{"compound": "InPS4", "space_group": "I-4", "method": "PBEsol", "volume per atom [A^3/atom]": 23.8, "experiment": "volume = 23.87 Å³/atom (diffraction)"}
{"compound": "hexagonal close-packed lutetium", "method": "PBE", "volume per atom [A^3/atom]": 29.0, "experiment": "volume = 29.50 Å³/atom (diffraction)"}